Computed values

1. As4O6 (I-43m): HSE06+D3 theoretical minimum direct energy gap 4.38 eV, volumetric mass density 3.44 g/cm³, decomposition energy ΔEd (compound minus competing phases) 73 meV per atom [measured: As4O6 (monoclinic, P21/c): band gap = 4.0 eV; As4O6 (phase not stated): density = 3870 kg/m³, or 3.87 g/cm³]
2. KN3 (C2/m): HSE06 theoretical minimum direct energy gap 5.30 eV
3. AgF2 (Cmce): HSE06 theoretical minimum direct energy gap 2.74 eV [measured: AgF2 (alpha-AgF2, Pbca): band gap = 2.2 eV (ceramic, spectroscopic ellipsometry)]
4. LiLuSe2 (R-3m): HSE06 theoretical minimum direct energy gap 3.85 eV
5. CaY2Te4 (R-3m): HSE06 theoretical minimum direct energy gap 2.47 eV
6. LiMn2Te2I (Cmc2_1): HSE06 theoretical minimum direct energy gap 3.53 eV
7. NaVTeO6 (Ima2): HSE06 theoretical minimum direct energy gap 3.46 eV
8. ordered Mg0.5Cd0.5S (Pmc2_1): HSE06 theoretical minimum direct energy gap 3.30 eV
9. Mg2V2O5(OH)3 (P1): HSE06 theoretical minimum direct energy gap 2.77 eV
10. Lu3H2O3F (P3m1): HSE06 theoretical minimum direct energy gap 5.65 eV
11. Li6SiS4I2 (P21): HSE06 theoretical minimum direct energy gap 4.91 eV
12. LiSbS2 (Pna2_1): HSE06 theoretical minimum direct energy gap 1.25 eV
13. BiInIr2S6 (R3), ISPIN = 1: r²SCAN theoretical minimum direct energy gap 1.00 eV
14. NeTl2Ca3O4 (P-3m1): HSE06 theoretical minimum direct energy gap 3.00 eV
15. SbOCl3 (I-43m): r2SCAN+D4 theoretical minimum direct energy gap 1.85 eV
16. NdFe3(BO3)4 (R32): r2SCAN+U (remark: 4f levels left out) theoretical minimum direct energy gap 2.66 eV
17. PbSnTe2 (R3m): HSE06 theoretical minimum direct energy gap 0.83 eV
18. KTaBr6 (F-43m): HSE06 theoretical minimum direct energy gap 2.73 eV
19. cotunnite-type ZrO2: r2SCANh theoretical minimum direct energy gap 4.30 eV, volumetric mass density 6.80 g/cm³, decomposition energy ΔEd (compound minus competing phases) 91 meV per atom [measured: ZrO2 (monoclinic, P21/c): smallest direct gap = 5.3 eV (electron energy loss spectroscopy); ZrO2 (phase not stated): density = 5.9 g/cm³ (ceramic, printed as specific gravity)]
20. Cs5V2As4 (I222): HSE06 theoretical minimum direct energy gap 1.07 eV
21. Ca3AsHCl2 (P4/mmm): HSE06 theoretical minimum direct energy gap 2.84 eV
22. In3PH2Te3 (P1): HSE06 theoretical minimum direct energy gap 2.56 eV
23. Na2FeCrS4 (P2/m): r²SCAN theoretical minimum direct energy gap 0.26 eV
24. Na2Li2Cr3F12 (P4_2/n): r2SCAN+U theoretical minimum direct energy gap 2.60 eV
25. PbTiGeO5 (Aem2): HSE06 theoretical minimum direct energy gap 4.07 eV
26. CuTe2Br (P2_1/c): r2SCAN+rVV10 theoretical minimum direct energy gap 0.87 eV [measured: optical gap = 1.2 eV (single crystal, 298 K, spectral reflectance)]
27. NaLi4CuN2 (P6/mmm): HSE06 theoretical minimum direct energy gap 0.74 eV, volumetric mass density 2.48 g/cm³, decomposition energy ΔEd (compound minus competing phases) 61 meV per atom
28. CsSnN (F-43m): HSE06 theoretical minimum direct energy gap 1.35 eV
29. Rb3Sb2Br9 (P-3m1): HSE06 theoretical minimum direct energy gap 2.33 eV [measured: optical gap = 2.48 eV (at an unstated temperature)]
30. LuYAg2Se4 (R-3m): HSE06 theoretical minimum direct energy gap 2.77 eV
31. Li2SiSe3 (Cmc21): PBE theoretical minimum direct energy gap 2.44 eV
32. CH3NH3GeCl3 perovskite (R3m): HSE06 theoretical minimum direct energy gap 3.50 eV